Computed values

Pd2Ni (space group Immm, no. 71), (010) facet by r2SCAN meta-GGA → WF 4.40 eV
NbZrSi (space group Pnma, no. 62), (001) facet by r2SCAN meta-GGA → WF 3.84 eV
MoMn (space group Cmme), (112) surface by r2SCAN meta-GGA → WF 4.54 eV
IrMn3Si (space group P213, no. 198), (110) facet by r2SCAN meta-GGA → WF 4.08 eV
AlKSi (space group P4/nmm, no. 129), (001) facet by r2SCAN meta-GGA → WF 1.46 eV
CuTaSi (space group Pnma, no. 62), (001) facet by r2SCAN meta-GGA → WF 4.49 eV
Pd2CoTi (space group P4/mmm, no. 123), (221) facet by DFT (PBEsol) → WF 4.55 eV
Ni2Pd3 (space group P-3m1), (10-11) surface by r2SCAN meta-GGA → WF 4.87 eV
WIr2O6 (space group Pbcn, no. 60), (130) facet by r2SCAN meta-GGA → WF 6.10 eV
Al2Re4Ce (space group Cmmm, no. 65), (010) facet by r2SCAN meta-GGA → WF 2.37 eV
Al2MnLi (space group Fm-3m, no. 225), (111) facet by r2SCAN meta-GGA → WF 3.62 eV
α-iron disilicide, (111) facet by r2SCAN meta-GGA → WF 4.89 eV [observed: FeSi2 (Cmce): work function 4.7 eV (film, ultraviolet photoelectron spectroscopy)]